r2SCAN+rVV10 gives PZT 50/50 (Pmm2) (+1.5% biaxial strain in the (001) plane, other dimensions held) a computed E_g^dir of 2.702 eV. r2SCANh gives Ga2Te2S3 (C2/m) a computed electronic band gap of 1.29 eV. rev-vdW-DF2 gives antimony(III) oxide (P2₁/m) (at 2 GPa) (remark: doubtful) a hole conductivity effective mass (directional harmonic mean) of 1.195 m0. PET-OMat-S (machine-learned potential) gives Cd3 Ti5 (Cmmm) a bulk modulus B of 89 GPa. PET-OMat-S (machine-learned potential) predicts that Se1 Te1 Zn2 (R3m) has an atomic volume of 26.6 A^3/atom. DFT-HSE06 gives Ta2VO6 (P42/mnm) (+2% biaxial strain in the (100) plane, other dimensions held) (remark: not the ground state) a maximum local spin moment of 2.587 μB. DFT (LDA) predicts that lithium disulfide (F-43m) (remark: doubtful: it includes the strain energy of another functional's geometry) has an energy relative to the P63/mmc phase of 704.0 meV/atom. PBEsol0 gives Cs1 F6 Rb1 Sn1 (P312) a computed electronic band gap of 8.45 eV. DFT-HSE06 predicts that Au1 O1 S1 Y1 (Cmme) has a unit-cell edge length a of 5.575 Å, a unit-cell edge length b of 5.604 Å, a lattice parameter c of 9.034 Å, a ρ of 7.858 g/cm^3, an average nearest-neighbor distance ⟨d_NN⟩ of 2.317 Å and a smallest first-neighbour distance of yttrium of 2.249 Å. r2SCAN+D3(BJ) predicts that W2S2SeTe (P3m1) (-2% biaxial strain in the (0001) plane) has a lattice strain perpendicular to the (0001) planes of 0.801 %. HSE06+D3 predicts that C₃H₉ClSi (P2₁/m) (+1% biaxial strain in the (100) plane) has a computed E_g^dir of 7.215 eV, a total energy per atom referenced to zero strain of -0.050 meV/atom and an average in-plane stress (tensile positive) of 0.176 GPa. EAM (force field) gives Ti5 W1 (P6/mmm) a VRH shear modulus G of 45.43 GPa, a polycrystalline Young's modulus (Hill) of 122.4 GPa, a c11 of 231.8 GPa, a c12 of 117.7 GPa, a c13 of 65.02 GPa and a c33 of 244.6 GPa. r2SCAN+D3(BJ) predicts that C6H9N3S2 (P21) (+2.4% biaxial strain in the (001) plane) has an effective mass of electrons of 2.91 m0. DFT-PBEsol gives C4 Si3 Ta1 (R3m) a heat of formation of -0.06 eV atom⁻¹. PET-MAD-S 1.6 (machine-learned potential) gives Cu2Al (Immm) (remark: doubtful: it relaxed to a cell whose proportions differ from the given one's by over 8%) an atomic volume of 12.3 A^3/atom. PET-OMAD-S+D3(BJ) (machine-learned potential) gives ScPS4 (P-1) (-1.5% biaxial strain in the (001) plane) an atomic volume of 19.4 A^3/atom. rVV10 predicts that C6H8I4Hg2N2 (P-1) has an effective mass of electrons of 0.82 m0. LDA+U predicts that copper stannate (R-3) has an electronic density of states near the Fermi level (within about 0.2 eV) of 0.536 states/eV per atom, a spin polarisation near the Fermi level of -100 % and a maximum local spin moment of 0.596 μB. DFT-r2SCAN predicts that H6 Ir1 K1 Li2 (P-3m1) has a computed electronic band gap of 3.09 eV. DFT-r2SCAN gives TaHfC2 (C2/m) a Hf-site bond length averaged over the 6 nearest neighbours of 2.293 Å. EV93 predicts that Cu2HgSiSe4 (Pmn21) has a photon energy at which the absorption coefficient reaches 10 μm⁻¹ of 1.732 eV, a R at 589 nm of 31.29 %, an index of refraction at 589 nm of 3.342, a 589 nm extinction coefficient of 0.776, an index of refraction at 193 nm of 2.138 and a 193 nm extinction coefficient of 1.827. DFT-HSE06 gives TaPt3 (I4/mmm) an electronic density of states near the Fermi level (within about 0.2 eV) of 0.229 states/eV per atom, a VRH shear modulus G of 121.2 GPa, a polycrystalline Young's modulus (Hill) of 318.7 GPa, a c11 of 407.2 GPa, a c12 of 257.1 GPa and a c13 of 214.1 GPa. WC gives C2 Mn1 W1 (P6₃/mmc) (on the lattice of MnWN2) an electronic density of states near the Fermi level (within about 0.2 eV) of 0.489 states/eV per atom and a maximum local spin moment of 0.549 μB. r2SCAN+rVV10 gives SiC2N4 (Pn-3m) a 50th-percentile optical transition energy of 6.718 eV. BEEF-vdW gives Co6 Fe5 In1 (Immm) (-0.8% biaxial strain in the (001) plane) a net spin moment of 1.94 Bohr magnetons per atom. DFT-PBEsol gives As1 Ba1 La1 Ni1 O6 (Cm) a ρ of 7.074 g/cm^3, an average nearest-neighbor distance ⟨d_NN⟩ of 2.018 Å, a unit-cell edge length a of 9.523 Å, a unit-cell edge length b of 5.508 Å, a lattice parameter c of 5.558 Å and a β (conventional cell) of 125.5 deg. DFT-HSE06 predicts that Al2 Ge1 Mg1 N4 (I-42m) has a computed electronic band gap of 4.75 eV. r2SCAN+rVV10 predicts that Fe3 Ni7 (C2/m) has a net spin moment of 1.41 Bohr magnetons per atom. Experiment gives Fe0.3Ni0.7 (alloy, Fm-3m) a saturation moment per atom of 1.26 μB (magnetisation). r2SCAN+D3(BJ)-ATM predicts that Ag1 Cu2 F8 Sc1 (I-4) has a maximum local spin moment of 0.765 μB. DFT-PBEsol gives Bi1 F6 V1 (Fm-3m) (remark: doubtful: the average over energy may be far from the value at the Fermi level itself, and can even change the other way) an electronic density of states near the Fermi level (within about 0.2 eV) of 0.998 states/eV per atom. rVV10 gives CoNi2In3 (P-3m1) a heat of formation of 0.04 eV atom⁻¹. DFT-r2SCAN gives sodium cyanide (R3m) a heat of formation of -0.26 eV atom⁻¹. When NaCN (Fm-3m) is measured, the formation enthalpy is -87.5 kJ/mol (298 K).